{"formula": "Rb4SSe", "sg": "P4/mmm", "case": "-1% biaxial strain in the (001) plane", "xc": "HSE03+SOC", "theoretical E_g (direct) [eV]": 2.521, "ΔE vs. the undeformed cell [meV/atom]": 0.816, "⟨σ_∥⟩ (tension positive) [GPa]": -0.318}
{"formula": "layered LiNbO2", "case": "-1% (10-10) biaxial strain", "xc": "HISS", "theoretical E_g (direct) [eV]": 2.647, "ΔE vs. the undeformed cell [meV/atom]": 2.434, "⟨σ_∥⟩ (tension positive) [GPa]": -4.200}
{"formula": "Bi3O4Cl", "sg": "P4/mmm", "case": "on the lattice of Bi3O4Br", "xc": "CAM-B3LYP", "theoretical E_g (direct) [eV]": 5.416}
{"formula": "lithium titanium nitride (Li2TiN2)", "sg": "#164", "case": "at the lattice parameters of Li2HfN2", "xc": "GW (G₀W₀@PBE)", "theoretical E_g (direct) [eV]": 2.182}
{"formula": "SnPb2SiO8", "sg": "Cmmm", "xc": "hybrid DFT (HSE06)", "theoretical E_g (direct) [eV]": 1.223}
{"formula": "barium scandium oxide (Ba3Sc4O9)", "sg": "#146", "case": "at the lattice parameters of Ba3Y4O9", "xc": "GW (G₀W₀@r2SCAN)", "theoretical E_g (direct) [eV]": 5.227}
{"formula": "ordered In0.25Al0.75Sb", "sg": "#156", "case": "+3% (11-20) biaxial strain", "xc": "MGGAC", "theoretical E_g (direct) [eV]": 1.463}
{"formula": "Al3NPAs", "sg": "#44", "case": "[010] axis strained by +1%, remaining dimensions unchanged", "xc": "WC", "theoretical E_g (direct) [eV]": 0.399}
{"formula": "LuFCl2", "sg": "#15", "case": "at 4 gigapascals", "xc": "PBEsol+D3", "theoretical E_g (direct) [eV]": 4.823}
{"formula": "NaCuGaBO4", "sg": "I-4", "xc": "DFT (r2SCAN)", "theoretical E_g (direct) [eV]": 0.976}
{"formula": "Pb3Se2Te", "sg": "#15", "xc": "hybrid DFT (HSE06)", "theoretical E_g (direct) [eV]": 0.949}
{"formula": "trirutile MgTa2O6", "case": "+1.5% (001) biaxial strain", "measured": "unstrained MgTa2O6 (P42/mnm): band gap = 4.28 eV (absorption edge in optical transmission)", "xc": "revTPSS", "theoretical E_g (direct) [eV]": 2.947}
{"formula": "ordered Sr0.5Ca0.5Bi2O4", "sg": "#8", "case": "+2.4% equibiaxial strain in (100), other strain components zero", "xc": "r2SCAN+D4", "theoretical E_g (direct) [eV]": 3.249}
{"formula": "BaCdCO3F2", "sg": "#176", "xc": "hybrid DFT (HSE06)", "theoretical E_g (direct) [eV]": 5.583}
{"formula": "Cd3BeS2Te2", "sg": "#156", "case": "at 6 gigapascals", "xc": "r2SCAN0", "theoretical E_g (direct) [eV]": 1.916}
{"formula": "ordered Mg0.75Zn0.25O", "sg": "#187", "case": "+1% [11-20] uniaxial strain", "xc": "r2SCANh", "theoretical E_g (direct) [eV]": 4.199}